First-principles data

1. TiCoSi in P-62m, Li substituting for Co, 1 in 9: LDA mean density of states in a window of roughly ±0.4 eV centred on EF 0.729 states/eV per atom
2. Pt4NaNi11 in Ama2, far pair: LDA mean density of states in a window of roughly ±0.4 eV centred on EF 1.562 states/eV per atom, spin polarization around the Fermi energy -42.89 %, net spin magnetisation per cell 15.63 μB, highest spin moment of any atom 0.747 μB
3. CaPd4Ge2 in P42/mnm, Ag substitutional on Pd (Ag_Pd), sublattice concentration 1/16: r2SCAN mean density of states in a window of roughly ±0.4 eV centred on EF 0.438 states/eV per atom
4. Cu3Au-type Pt3Sn, Pb substitutional on Sn (Pb_Sn), sublattice concentration 1/8: r²SCAN+rVV10 mean density of states in a window of roughly ±0.4 eV centred on EF 0.317 states/eV per atom
5. MgLaPd2 in R-3m: N12 mean density of states in a window of roughly ±0.4 eV centred on EF 0.539 states/eV per atom
6. HfPt2Si2 in I4/mmm, neutral vacancy on the Hf sublattice (V_Hf), 25-site supercell: PBEsol mean density of states in a window of roughly ±0.4 eV centred on EF 0.522 states/eV per atom
7. Au4Sn3 in I-43d, Sb substitutional on Sn (Sb_Sn), sublattice concentration 1/12: r2SCAN mean density of states in a window of roughly ±0.4 eV centred on EF 0.349 states/eV per atom
8. Fe3Co3Ni in P1: AM05 mean density of states in a window of roughly ±0.4 eV centred on EF 1.034 states/eV per atom, spin polarization around the Fermi energy -54.73 %, highest spin moment of any atom 2.564 μB
9. VRhSb in F-43m: AM05 mean density of states in a window of roughly ±0.4 eV centred on EF 0.983 states/eV per atom, spin polarization around the Fermi energy 87.35 %, highest spin moment of any atom 1.103 μB
10. Ti3AlN2 in P63/mmc, neutral Ti vacancy (6-fold site), 48-atom cell: vdW-DF2 mean density of states in a window of roughly ±0.4 eV centred on EF 0.474 states/eV per atom
11. TiTaGe in P31m, neutral vacancy on the Ta sublattice (V_Ta), 27-site supercell: r²SCAN+SOC mean density of states in a window of roughly ±0.4 eV centred on EF 0.539 states/eV per atom
12. Cu3Au-type CrPt3: SCAN+rVV10 mean density of states in a window of roughly ±0.4 eV centred on EF 0.992 states/eV per atom, spin polarization around the Fermi energy 52.95 %, highest spin moment of any atom 3.086 μB [expt.: ordered moment 2.88 μB (for Cr, polarized neutron diffraction)]
13. Ga4Al2N3As2P in R3: MS1 mean density of states in a window of roughly ±0.4 eV centred on EF 0.092 states/eV per atom
14. BaCu in R-3m: r2SCAN mean density of states in a window of roughly ±0.4 eV centred on EF 0.768 states/eV per atom
15. α-WC, Pb substitutional on W (Pb_W), sublattice concentration 1/18: optB88-vdW mean density of states in a window of roughly ±0.4 eV centred on EF 0.205 states/eV per atom
16. La5Sn3O in Fmmm: LDA mean density of states in a window of roughly ±0.4 eV centred on EF 0.740 states/eV per atom
17. VPt4SSe9 in P3m1, Sb substitutional on Se (Sb_Se) (site 8 of 9), sublattice concentration 1/27: rVV10 (remark: doubtful: the cells may differ in a second way, such as a distortion that only some of them made, so their differences needn't come from the stated change) mean density of states in a window of roughly ±0.4 eV centred on EF 0.407 states/eV per atom, spin polarization around the Fermi energy 39.14 %, net spin magnetisation per cell 4.113 μB, highest spin moment of any atom 1.514 μB
18. Cu2ZnAlTe4 in I-42m, S substitutional on Te (S_Te), sublattice concentration 1/16: HSE06 mean density of states in a window of roughly ±0.4 eV centred on EF 0.367 states/eV per atom
19. Sc3InC in R-3m, B substitutional on C (B_C), sublattice concentration 1/7: OFR2 mean density of states in a window of roughly ±0.4 eV centred on EF 0.465 states/eV per atom
20. Hf2Se3Te in P3m1, neutral vacancy on the Hf sublattice (V_Hf) (site 3 of 4), 36-site supercell: rMS-RPBEl mean density of states in a window of roughly ±0.4 eV centred on EF 0.125 states/eV per atom
21. Ti2Ru in P4/mmm, neutral vacancy on the Ru sublattice (V_Ru), 24-site supercell: vdW-DF3-opt1 mean density of states in a window of roughly ±0.4 eV centred on EF 0.983 states/eV per atom
22. La4Ni3Pb4 in R3, neutral antisite Ni on the La sublattice (Ni_La) (7-fold site), 33-site supercell: PBEsol mean density of states in a window of roughly ±0.4 eV centred on EF 0.745 states/eV per atom
23. SrCo2Ga2 in I4/mmm: r2SCAN mean density of states in a window of roughly ±0.4 eV centred on EF 0.537 states/eV per atom
24. TiNi2Si6 in P-3m1, neutral vacancy on the Ni sublattice (V_Ni), 36-site supercell: HISS mean density of states in a window of roughly ±0.4 eV centred on EF 0.266 states/eV per atom
25. CaYPt2 in P4/mmm: HISS mean density of states in a window of roughly ±0.4 eV centred on EF 0.360 states/eV per atom
26. Mg3Ga in Pmmn, neutral Ga vacancy, 32-atom cell: LDA mean density of states in a window of roughly ±0.4 eV centred on EF 0.387 states/eV per atom
27. WMoRh2 in Pmm2: r2SCAN mean density of states in a window of roughly ±0.4 eV centred on EF 0.754 states/eV per atom
28. Ba2MgGa4Al3 in P-4m2, neutral antisite Mg on the Ba sublattice (Mg_Ba), 30-site supercell: HSE12s mean density of states in a window of roughly ±0.4 eV centred on EF 0.289 states/eV per atom
29. BaLa2Co in R3m, Ru substitutional on Co (Ru_Co), sublattice concentration 1/7: PBEsol mean density of states in a window of roughly ±0.4 eV centred on EF 1.021 states/eV per atom
30. Pt2AuCu5 in I4/mmm, neutral Pt vacancy, 32-atom cell: PBEsol mean density of states in a window of roughly ±0.4 eV centred on EF 0.410 states/eV per atom
31. TiMo5Pt2 in P-4m2, W substituting for Ti, 1 in 4: PBEsol mean density of states in a window of roughly ±0.4 eV centred on EF 1.018 states/eV per atom
32. Mn2CoIn in F-43m: PBEsol (remark: doubtful) mean density of states in a window of roughly ±0.4 eV centred on EF 0.735 states/eV per atom, spin polarization around the Fermi energy 19.18 %, highest spin moment of any atom 3.101 μB